First-principles data

crystal & space group & functional & remark & result & measured \\
\hline
potassium lead chloride & P21/c & HSE06+D3 & it relaxed far from the starting structure & isotropic shear modulus 13.3 GPa; Young's modulus of a randomly oriented polycrystal 34.5 GPa; ν_iso 0.294; elastic stiffness coefficient c11 48.2 GPa; elastic stiffness coefficient c12 21.8 GPa; elastic stiffness coefficient c13 22.5 GPa & shear modulus = 14.3 GPa (monoclinic, G66 component), Young's modulus = 24.9 GPa (single crystal, E2, along axis 2, approximate) \\
FeGe(OH)6 & P1 & GGA-PBEsol & - & isotropic shear modulus 55.3 GPa; Young's modulus of a randomly oriented polycrystal 139 GPa; ν_iso 0.253 & - \\
BaZnF4 & Cmc21 & BEEF-vdW & - & isotropic shear modulus 21.7 GPa; Young's modulus of a randomly oriented polycrystal 57.2 GPa; ν_iso 0.319; elastic stiffness coefficient c11 107 GPa; elastic stiffness coefficient c12 37.8 GPa; elastic stiffness coefficient c13 55.4 GPa & - \\
C54 titanium disilicide & - & r2SCAN+D4 & - & isotropic shear modulus 125 GPa; Young's modulus of a randomly oriented polycrystal 296 GPa; ν_iso 0.179; elastic stiffness coefficient c11 349 GPa; elastic stiffness coefficient c12 23.1 GPa; elastic stiffness coefficient c13 88.0 GPa & shear modulus = 115 GPa, Young's modulus = 255.6 GPa (orthorhombic), Poisson's ratio = 0.24 \\
hcp Cd & P63/mmc & HSE06+D3 & - & isotropic shear modulus 35.6 GPa; Young's modulus of a randomly oriented polycrystal 90.0 GPa; ν_iso 0.266; elastic stiffness coefficient c11 145 GPa; elastic stiffness coefficient c12 42.7 GPa; elastic stiffness coefficient c13 43.4 GPa & shear modulus = 24.52 GPa (hcp (A3)), Young's modulus = 55 GPa (hcp, average), Poisson's ratio = 0.3 (hexagonal, polycrystal), C11 = 121 GPa (hcp, single crystal), C12 = 39.5 GPa (hexagonal, single crystal, 300 K), C13 = 40.1 GPa (hcp, single crystal, 298 K) \\
YLF & I41/a & r²SCAN & - & isotropic shear modulus 33.6 GPa; Young's modulus of a randomly oriented polycrystal 89.5 GPa; ν_iso 0.329; elastic stiffness coefficient c11 126 GPa; elastic stiffness coefficient c12 57.2 GPa; elastic stiffness coefficient c13 64.9 GPa & shear modulus = 32 GPa, Young's modulus = 75 GPa, Poisson's ratio = 0.33 (tetragonal), C11 = 121 GPa (ultrasonic), C12 = 60.9 GPa (tetragonal, single crystal, 298 K), C13 = 52.6 GPa (ultrasonic) \\
CeRhAs & Pnma & rev-vdW-DF2 & - & isotropic shear modulus 33.8 GPa; Young's modulus of a randomly oriented polycrystal 91.6 GPa; ν_iso 0.357; elastic stiffness coefficient c11 96.4 GPa; elastic stiffness coefficient c12 67.8 GPa; elastic stiffness coefficient c13 84.1 GPa & - \\
cubic perovskite barium titanate & - & optB86b-vdW & - & isotropic shear modulus 115 GPa; Young's modulus of a randomly oriented polycrystal 282 GPa; ν_iso 0.230; elastic stiffness coefficient c11 308 GPa; elastic stiffness coefficient c12 108 GPa; elastic stiffness coefficient c13 108 GPa & Young's modulus = 120 GPa (cubic, ceramic, above Tc), C11 = 214 GPa (cubic), C12 = 140 GPa (cubic); BaTiO3 (P4mm): Poisson's ratio = 0.3 (ceramic, approximate value); BaTiO3 (tetragonal, P4mm): shear modulus = 67 GPa (293 K, polycrystal average from single-crystal data) \\
terbium tetraboride & P4/mbm & BLYP & - & isotropic shear modulus 135 GPa; Young's modulus of a randomly oriented polycrystal 320 GPa; ν_iso 0.187; elastic stiffness coefficient c11 419 GPa; elastic stiffness coefficient c12 73.3 GPa; elastic stiffness coefficient c13 35.4 GPa & - \\
paraelectric antimony sulfoiodide & - & MS2 & - & isotropic shear modulus 8.41 GPa; Young's modulus of a randomly oriented polycrystal 20.9 GPa; ν_iso 0.245; elastic stiffness coefficient c11 21.5 GPa; elastic stiffness coefficient c12 5.1 GPa; elastic stiffness coefficient c13 9.6 GPa & - \\
c-boron phosphide & - & revPBE+D3 & - & isotropic shear modulus 173 GPa; Young's modulus of a randomly oriented polycrystal 390 GPa; ν_iso 0.128; elastic stiffness coefficient c11 358 GPa; elastic stiffness coefficient c12 83.2 GPa; elastic stiffness coefficient c13 83.2 GPa & shear modulus = 136 GPa, Young's modulus = 362 GPa (polycrystal, nanoindentation), Poisson's ratio = 0.19, C11 = 315 GPa (zincblende), C12 = 83 GPa (single crystal, picosecond interferometry at room temperature) \\
δ-hafnium nitride & - & r²SCAN & - & isotropic shear modulus 167 GPa; Young's modulus of a randomly oriented polycrystal 422 GPa; ν_iso 0.259; elastic stiffness coefficient c11 628 GPa; elastic stiffness coefficient c12 124 GPa; elastic stiffness coefficient c13 124 GPa & shear modulus = 174 GPa (rock salt), Young's modulus = 420 GPa (ceramic, 298 K, 5% porosity), Poisson's ratio = 0.25 (cubic), C11 = 679 GPa (295 K, neutron scattering), C12 = 119 GPa (rock salt) \\
lithium lutetium fluoride & I41/a & vdW-DF2 & - & isotropic shear modulus 34.7 GPa; Young's modulus of a randomly oriented polycrystal 91.5 GPa; ν_iso 0.317; elastic stiffness coefficient c11 126 GPa; elastic stiffness coefficient c12 53.2 GPa; elastic stiffness coefficient c13 60.1 GPa & - \\
chalcopyrite zinc germanium arsenide & - & BEEF-vdW & - & isotropic shear modulus 36.0 GPa; Young's modulus of a randomly oriented polycrystal 88.7 GPa; ν_iso 0.233; elastic stiffness coefficient c11 88.7 GPa; elastic stiffness coefficient c12 38.4 GPa; elastic stiffness coefficient c13 39.0 GPa & - \\
CsH2PO4 & P21/m & DFT-LDA & - & isotropic shear modulus 13.3 GPa; Young's modulus of a randomly oriented polycrystal 35.0 GPa; ν_iso 0.317; elastic stiffness coefficient c11 139 GPa; elastic stiffness coefficient c12 16.7 GPa; elastic stiffness coefficient c13 15.3 GPa & - \\
cubic Sc2O3 & Ia-3 & GGA-PBEsol & - & isotropic shear modulus 83.3 GPa; Young's modulus of a randomly oriented polycrystal 216 GPa; ν_iso 0.299; elastic stiffness coefficient c11 280 GPa; elastic stiffness coefficient c12 129 GPa; elastic stiffness coefficient c13 129 GPa & shear modulus = 90 GPa (cubic, 293 K), Young's modulus = 225 GPa (ceramic), Poisson's ratio = 0.288 (polycrystal, 99.8% dense, ultrasonic pulse-echo) \\
ScAlO3 perovskite & Pnma & LAK & - & isotropic shear modulus 132 GPa; Young's modulus of a randomly oriented polycrystal 332 GPa; ν_iso 0.256; elastic stiffness coefficient c11 459 GPa; elastic stiffness coefficient c12 157 GPa; elastic stiffness coefficient c13 135 GPa & shear modulus = 140 GPa (perovskite, isotropic aggregate value) \\
spinel zinc gallate & Fd-3m & HSEsol & - & isotropic shear modulus 92.1 GPa; Young's modulus of a randomly oriented polycrystal 241 GPa; ν_iso 0.309; elastic stiffness coefficient c11 289 GPa; elastic stiffness coefficient c12 171 GPa; elastic stiffness coefficient c13 171 GPa & Young's modulus = 227 GPa (polycrystal) \\
beryllium & P63/mmc & DFT-LDA & - & isotropic shear modulus 168 GPa; Young's modulus of a randomly oriented polycrystal 353 GPa; ν_iso 0.0531; elastic stiffness coefficient c11 334 GPa; elastic stiffness coefficient c12 31.3 GPa; elastic stiffness coefficient c13 12.3 GPa & shear modulus = 138 GPa (polycrystal, 298 K), Young's modulus = 293 GPa (polycrystal, 298 K), Poisson's ratio = 0.08 (I-70A commercial grade), C11 = 292.3 GPa (single crystal, 298 K, adiabatic), C12 = 26.7 GPa (single crystal, 298 K, adiabatic), C13 = 14 GPa (hcp, single crystal, 298 K) \\
spinel zinc thiochromite & Fd-3m & optB86b-vdW & - & isotropic shear modulus 39.3 GPa; Young's modulus of a randomly oriented polycrystal 103 GPa; ν_iso 0.313; elastic stiffness coefficient c11 135 GPa; elastic stiffness coefficient c12 70.5 GPa; elastic stiffness coefficient c13 70.5 GPa & - \\
AlB2-type magnesium diboride & - & vdW-DF2 & - & isotropic shear modulus 107 GPa; Young's modulus of a randomly oriented polycrystal 256 GPa; ν_iso 0.197; elastic stiffness coefficient c11 408 GPa; elastic stiffness coefficient c12 53.9 GPa; elastic stiffness coefficient c13 28.4 GPa & shear modulus = 115.6 GPa (polycrystal, 295 K, resonant ultrasound spectroscopy), Young's modulus = 273.5 GPa (ceramic, resonant ultrasound spectroscopy), Poisson's ratio = 0.181 (ceramic, resonant ultrasound spectroscopy) \\
chalcopyrite ZnSiP2 & I-42d & SCAN & - & isotropic shear modulus 61.3 GPa; Young's modulus of a randomly oriented polycrystal 152 GPa; ν_iso 0.237; elastic stiffness coefficient c11 153 GPa; elastic stiffness coefficient c12 63.6 GPa; elastic stiffness coefficient c13 69.7 GPa & - \\
fluorite-type strontium chloride & - & vdW-DF3-opt2 & - & isotropic shear modulus 14.9 GPa; Young's modulus of a randomly oriented polycrystal 39.7 GPa; ν_iso 0.330; elastic stiffness coefficient c11 74.8 GPa; elastic stiffness coefficient c12 20.9 GPa; elastic stiffness coefficient c13 20.9 GPa & shear modulus = 14.34 GPa (fluorite, 300 K, Hill average of single-crystal constants, pulse ultrasonic elastic constants), Poisson's ratio = 0.313 (fluorite, single crystal, 300 K, isotropic Hill average from single-crystal elastic constants, ultrasonic pulse), C11 = 70.2 GPa (195 K, ultrasonic pulse echo), C12 = 16.4 GPa \\
wurtzite GaN & P63mc & optB86b-vdW & - & isotropic shear modulus 105 GPa; Young's modulus of a randomly oriented polycrystal 263 GPa; ν_iso 0.256; elastic stiffness coefficient c11 333 GPa; elastic stiffness coefficient c12 121 GPa; elastic stiffness coefficient c13 85.5 GPa & shear modulus = 121 GPa (hexagonal, Voigt average of measured single-crystal stiffnesses), Young's modulus = 290 GPa, Poisson's ratio = 0.18 (single crystal, 298 K), C11 = 390 GPa (wurtzite, single crystal, bulk), C12 = 145 GPa (wurtzite), C13 = 106 GPa (single crystal, 300 K) \\